* GaGeO3 (P-31m): DFT (r2SCAN) calculated minimum direct band gap 3.13 eV
* CGaK2O7P (P21/m): hybrid DFT (HSE06) calculated minimum direct band gap 6.00 eV
* OTe3Zn4 (P-43m): hybrid DFT (HSE06) calculated minimum direct band gap 0.30 eV
* clinoenstatite (MgSiO3) (P21/c): hybrid DFT (HSE06) calculated minimum direct band gap 6.72 eV; vs measured: MgSiO3 (enstatite, Pbca): band gap 8.8 eV (300 K, normal-incidence specular reflectance)
* Al4GeSb2Te (I-42m): HSE06+D3 calculated minimum direct band gap 1.55 eV, calculated band gap including spin-orbit coupling 1.35 eV, ρ 4.25 g/cm^3, energy relative to competing phases 18 meV/atom
* As2S3 (Pnma): HSE06+D3 calculated minimum direct band gap 1.88 eV, ρ 4.02 g/cm^3, energy relative to competing phases 36 meV/atom; vs measured: As2S3 (orpiment, P21/c): density 3.49 g/cm³ (from X-ray cell); As2S3 (phase not stated): smallest direct gap 2.8 eV (single crystal, absorption)
* Ga2NiO4 (Imma): r2SCAN+U calculated minimum direct band gap 2.05 eV, calculated band gap including spin-orbit coupling 2.05 eV; vs measured: Ga2NiO4 (alloy, Fd-3m): band gap 3.8 eV (film, spectroscopic ellipsometry)
* Cs2S3 (Cmc21): HSE06+D3 calculated minimum direct band gap 2.51 eV, ρ 3.74 g/cm^3, energy relative to competing phases -45 meV/atom; vs measured: density 3.47 g/cm³
* Na4O5W (P-1): hybrid DFT (HSE06) calculated minimum direct band gap 5.07 eV
* MgHg2Se3 (Imm2): hybrid DFT (HSE06) calculated minimum direct band gap 0.93 eV, calculated band gap including spin-orbit coupling 0.83 eV
* S4Sn3Sr (R3m): DFT (r2SCAN) calculated minimum direct band gap 1.10 eV, calculated band gap including spin-orbit coupling 0.92 eV
* Cd3Te4Zn (P-43m): HSEsol calculated minimum direct band gap 1.64 eV, calculated band gap including spin-orbit coupling 1.33 eV, ρ 5.85 g/cm^3, energy relative to competing phases 7 meV/atom